| Compound | Symmetry | System | Functional | Result | experiment |
|---|---|---|---|---|---|
| NaRbS₃ | Cmc2₁, #36 | - | r²SCAN+rVV10 | net magnetic moment μ 0.00 μB/atom | - |
| NiCoTi₂ | Fm3̄m, #225 | - | r2SCAN | maximum local magnetic moment 1.44 Bohr magnetons; saturation magnetisation μ_0M_s 0.05 T; magnitude of the spin polarisation P at the Fermi energy 3 %; E(lowest non-FM order) − E(FM) 56.1 meV per magnetic atom | - |
| OsFeO₄ | P2/c, #13 | - | r²SCAN+U | mean atomic volume 10.5 A^3/atom | - |
| CrLuO₄ | I4₁/a, #88 | - | PBEsol | mean atomic volume 11.1 A^3/atom | CrLuO4 (I41/amd): volume = 12.76 Å³/atom (diffraction) |
| In₉Co₂Na | P6/mmm, #191 | - | r2SCAN | mean atomic volume 23.1 A^3/atom | - |
| Al₈La₅ | R3m, #160 | - | r2SCAN | mass density 4.75 g/cm^3; energy relative to competing phases 121 meV per atom; E_coh per atom 4.12 eV atom⁻¹; density of states at the Fermi level 0.61 per eV per atom | - |
| Cu₇K₅P₄ | P3̄m1, #164 | - | r2SCAN | computed bandgap energy 1.38 eV | - |
| Gd₂CH₂ | P3̄m1, #164 | - | r2SCAN | modulus of rigidity (G) 62 GPa; elastic modulus 151 GPa | - |
| CrFeTe | F4̄3m, #216 | - | PBEsol | maximum local magnetic moment 2.42 Bohr magnetons; saturation magnetisation μ_0M_s 0.49 T; magnitude of the spin polarisation P at the Fermi energy 100 %; E(lowest non-FM order) − E(FM) 32 meV per magnetic atom | - |
| Sr4La3Sb4Cl6 | R-3m | - | r2SCAN | modulus of rigidity (G) 17 GPa; elastic modulus 45 GPa | - |
| tetragonal potassium hexachlororhenate | P4/mnc, #128 | - | r²SCAN+rVV10 | maximum local magnetic moment 1.82 Bohr magnetons; saturation magnetisation μ_0M_s 0.00 T; E(lowest non-FM order) − E(FM) -15 meV per magnetic atom | K2ReCl6 (Fm-3m): ordered moment = 2.6 μB (for Re, 4.2 K) |
| Al₂Si₂O₇ | P1̄, #2 | NSP calculation | r2SCAN | heat of formation -3.12 eV atom⁻¹ | Al2Si2O7 (metakaolinite): formation enthalpy = -792.7 kcal/mol, or -3.125 eV/atom (298 K) |